Calculations on an Ir-for-Zr substitution in Zr2Si [I4/mcm, no. 140] (1 out of 16) with hybrid DFT (HSE06) (remark: doubtful: it includes the strain energy of another functional's geometry) yield a substitution energy of 0.75 eV.
With DFT (r2SCAN), we obtain for SnCdPb3Te5 (010) [Cm, no. 8] (9.0 Å thin film) a conduction band minimum below the vacuum level of 3.81 eV.
Measurements on HgTe (F-43m) find a volume of 34.01 Å³/atom (diffraction). With OFR2, we obtain for NaCl-type HgTe a V/N of 27.4 Å3/atom.
Calculations on a neutral Ni-site vacancy in Ni4Ta5P4 [P-1, no. 2] (simulation box of 26 atoms) with DFT (r2SCAN) yield a mean radial displacement of the defect's first coordination shell (positive outward) of -0.076 angstrom and a maximum displacement of a host atom from its unrelaxed position of 0.083 angstrom.
Calculations on a neutral Te-site vacancy in Ga2InTe4 [I-4, no. 82] (simulation box of 35 atoms) with MS0 yield an electronic DOS in a window of about ±0.4 eV centered on the Fermi energy of 0.220 states/eV per atom.
Calculations on Cu6PtPdMg4 [R-3m, no. 166] with BEEF-vdW yield an electronic DOS in a window of about ±0.4 eV centered on the Fermi energy of 0.319 states/eV per atom.
Calculations on Zn6Ti2Sc (10-10) [P6/mmm, no. 191] (12.7 Å thin film) with rev-vdW-DF2 yield a calculated energy band gap of 0.00 eV.
With HISS, we obtain for NiY2Ge (010) [P21/m, no. 11] (4.1 Å thin film) (remark: doubtful: this k-mesh is coarse for a metal) an E_vac − E_VBM of 3.02 eV.
Calculations on a two-dimensional crystal of LaH2I [P-3m1, no. 164] (1L) with r2SCAN+D3(BJ)+SOC yield a conduction band minimum below the vacuum level of 3.72 eV.
With DFT (PBEsol), we obtain for Ni3Ta2 (110) [P4/nmm, no. 129] (6.6 Å thin film) a workfunction of 4.71 eV.
With DFT (r2SCAN), we obtain for PtBa2 (11-20) [R-3m, no. 166] (11.3 Å thin film) a nearest-neighbor distance averaged over all atoms of 3.029 angstrom, a slab thickness between the outermost nuclei of 8.978 angstrom and a minimum interatomic distance of 2.977 angstrom.
Calculations on HfCl4 [P2/c, no. 13] with rev-vdW-DF2 yield a calculated energy band gap of 3.84 eV.
With r2SCAN+rVV10, we obtain for a C-for-B substitution in Co21Mn2B6 [Fm-3m, no. 225] (1 out of 6) (remark: doubtful: it includes the strain energy of another functional's geometry) a substitution energy of 1.03 eV.
With TASK, we obtain for Li6NCl3 (11-20) [P-3m1, no. 164] (3.6 Å thin film) a calculated smallest direct gap of 2.501 eV.
With rev-vdW-DF2, we obtain for Bi5Pd6AsSb2 [P1, no. 1] (near configuration) an electronic DOS in a window of about ±0.4 eV centered on the Fermi energy of 0.440 states/eV per atom.
With hybrid DFT (HSE06), we obtain for a Sn-for-Zn substitution (site 3 of 4) in Zn2MgO3 [Amm2, no. 38] (1 out of 8) (remark: doubtful: it includes the strain energy of another functional's geometry) a substitution energy of 2.68 eV.
Calculations on Cu2AgMg (100) [I4/mmm, no. 139] (7.7 Å thin film) with hybrid DFT (HSE06) (remark: doubtful: the k-mesh, or the interpolation on it, may be too coarse) yield a workfunction of 3.86 eV.
With DFT-LDA, we obtain for SnGa3Pd (010) [P21/m, no. 11] (5.8 Å thin film) (remark: doubtful: it includes the strain energy of another functional's geometry) a surface energy of 0.93 J/m².
With r2SCAN+rVV10, we obtain for an Ir-for-Co substitution (11-fold site) in Co6CaAs4 [P-6m2, no. 187] (1 out of 18) (remark: doubtful: the cells may be in different spin or electronic states, so their differences needn't come from the stated change) a substitution energy of -0.18 eV.
With hybrid DFT (HSE06), we obtain for CrWO4 (010) [Cmmm, no. 65] (10.0 Å thin film) (remark: not the ground state) an electronic DOS in a window of about ±0.2 eV centered on the Fermi energy of 0.144 states/eV per atom, a spin polarization near EF of 82.12 % and a largest local spin magnetic moment μ_spin of 2.705 μ_B.
With MACE-MPA-0 (machine-learned potential), we obtain for a neutral Al-on-Ag antisite in Ca2AgAl7 [P4mm] (40-atom cell, from the pure elements) an energy of formation of 0.35 eV.
With DFT-LDA, we obtain for Sc3PTe (010) [P21/m, no. 11] (3.9 Å thin film) a workfunction of 3.69 eV.
Calculations on Bi2SrO6 (10-11) [P63/mcm, no. 193] (6.6 Å thin film) with DFT (PBEsol) yield an E_vac − E_VBM of 6.75 eV.
With DFT (PBEsol), we obtain for a (001)-oriented film of RhMg2Ca8 (ca. 13 Å thick, in the ordered crystal's own setting, outermost Ca sites occupied by Sr) a nearest-neighbor distance averaged over all atoms of 3.083 angstrom, a thickness excluding van der Waals radii of 12.38 angstrom and a substituent–host NN distance in the slab of 2.918 angstrom.
Calculations on a neutral As-site vacancy (site 8 of 8) in ordered In0.375Ga0.625As [P1, no. 1] (simulation box of 32 atoms) with hybrid DFT (HSE06) yield a calculated largest Eg near the Fermi energy of 0.664 eV and a calculated ε(lowest unoccupied) − ε(highest occupied) of 0.000 eV.
Calculations on a neutral S antisite on the Ge site in Sn2GeS3Se3 [P3m1, no. 156] (36-atom cell, chemical potentials of the pure elements) with MS-PBEl (remark: doubtful: it includes the strain energy of another functional's geometry) yield an energy of formation of 2.07 eV.
Calculations on a neutral Te-site vacancy in ordered PbSe0.5Te0.5 [P4/nmm, no. 129] (32-atom cell, chemical potentials of the pure elements) with AM05 (remark: doubtful: it includes the strain energy of another functional's geometry) yield an energy of formation of 2.02 eV.
Calculations on GaIn2NSb2 (11-20) [P3m1, no. 156] (8.2 Å thin film) with DFT (PBEsol) yield an E_vac − E_VBM of 4.63 eV.
Calculations on a two-dimensional crystal of SnTiHf2S8 [C2/m, no. 12] (thickness of 2 layers) with HSE06+D3(BJ) yield a calculated smallest direct gap of 1.613 eV.
Calculations on Al5Ni2Co2Rh (110) [P4/mmm, no. 123] (8.1 Å thin film) with DFT (r2SCAN) yield a surface energy of 2.01 J/m².
Calculations on Ca2MgZn3 [P63/mmc] with HSEsol yield an electronic DOS in a window of about ±0.4 eV centered on the Fermi energy of 0.437 states/eV per atom.
When RhTeCl (C2/m) is measured, the band gap is 0.7 eV (295 K, transmission EELS excitation onset). Calculations on RhTeCl [C2/m, no. 12] with HSEsol yield a calculated energy band gap of 1.60 eV.